Simulation summary

Within PBEsol, LiFePO₄ (lithium iron phosphate) in Pnma (-1% biaxial strain parallel to (001)) (remark: not the ground state) is found to have a volume of 10 Å³ per atom. Experiment gives unstrained LiFePO4 (Pnma) a volume of 10.39 Å³/atom (293 K, diffraction).